First-principles data

Task: estimate the HSE06@PBE result for a sheet of Al2TeSe (R3m) (2 layers) (remark: doubtful).
Answer: ionization potential 5.8 eV

Task: estimate the PBE result for ordered Hg0.8Zn0.2Te (I-4m2).
Answer: lattice constant a 4.641 Å, lattice constant c 32.80 Å, density 7.078 g/cm³, mean distance to the nearest neighbour 2.827 Å and shortest distance between two atoms 2.724 Å

Q: What does PBE give for the neutral Ge_{Si} defect (site 3 of 3) in ordered Ge0.625Si0.375 (P3m1) (32-atom supercell)?
A: The mean outward shift of the defect site's first shell of neighbours is 0.038 Å and the largest shift of a host atom is 0.044 Å.

Task: estimate the PBE+D3(BJ) result for a two-dimensional structure of β-indium monoselenide (1 ML).
Answer: calculated smallest direct gap 1.708 eV
Measurements on InSe (P63/mmc) find a band gap of 1.34 eV (as the energy of the lowest free exciton, at 17 K, by optical absorption, on a single crystal).